DFT results

sulfur (space group P3$_{2}$21)
functional: DFT-LDA
remark: doubtful: it relaxed to a cell whose proportions differ from the given one's by over 8%
average volume per atom: 21.0 A^3/atom
experimental value: S (Fddd): volume 26.15 Å³/atom (293 K, diffraction)

LaRu$_{2}$SiAs (space group I4mm), at 4 GPa
functional: DFT-LDA
density of states N(E) averaged over approximately E$_{F}$ ± 0.2 eV: 0.439 states/eV per atom

Mg$_{2}$ZnCdTe$_{4}$ (space group I-4)
functional: PBEsol+D3(BJ)
remark: doubtful: it includes the strain energy of another functional's geometry
enthalpy of formation: -0.50 eV per atom

CdSn3TeSSe2 (space group Amm2)
functional: r²SCAN
remark: without LO-TO splitting
maximum zone-center phonon frequency (no LO-TO splitting): 196 cm-1

Ga$_{3}$AlN$_{2}$As$_{2}$ (space group P3m1)
functional: r²SCAN+rVV10
remark: doubtful: it includes the strain energy of another functional's geometry
enthalpy of formation: -0.34 eV per atom

ScGaAl$_{2}$N$_{4}$ (space group Cmmm), -1% biaxial strain in the (100) plane
functional: r²SCAN
a-axis length: 5.985 angstrom
lattice parameter b: 8.339 angstrom
c-axis length: 2.972 angstrom
calculated density: 5.030 g/cm^3
mean nearest-neighbor separation: 2.071 angstrom
distance from aluminum to the closest atom in its first coordination shell: 2.085 angstrom

Ti$_{3}$Zn$_{2}$Cd (space group Cmmm)
functional: r²SCAN
average volume per atom: 16.5 A^3/atom

palladium, -1.6% biaxial strain in the (110) plane
functional: HSE
average volume per atom: 14.8 A^3/atom
experimental value: unstrained Pd (Fm-3m): volume 14.75 Å³/atom (diffraction)

LiMgZrAu (space group F-43m)
functional: GGA-PBEsol
minimum optical phonon frequency ω$_{min}$ at the Γ point (imaginary modes negative): 145.6 cm-1

WPd3 (space group P63/mmc)
functional: r²SCAN
minimum optical phonon frequency ω$_{min}$ at the Γ point (imaginary modes negative): 94.28 cm-1

SnGeBi2Te5 (space group R3m)
functional: DFT-LDA
calculated electronic band gap: 0.20 eV

tetragonal palladium oxide (space group P4$_{2}$/mmc), +3% uniaxial strain along [001]
functional: DFT-LDA
average volume per atom: 12.0 A^3/atom
experimental value: unstrained PdO (P42/mmc): volume 12.23 Å³/atom (diffraction)